DFT results

Task: estimate the LDA result for AgSnF6 (space group P-1) (+1.5% biaxial strain in the (001) plane).
Answer: density of states N(E) averaged over approximately EF ± 0.2 eV 0.644 states/eV per atom, strain energy Es 0.004 meV per atom and mean in-plane stress σ∥ (positive = tensile) 0.477 GPa

When TiCu (P4/nmm) is measured, the formation enthalpy is -22.2 kJ/mol (powder, calorimetry).
Task: estimate the PBE result for TiCu (space group P63/mmc).
Answer: enthalpy of formation 0.34 eV/atom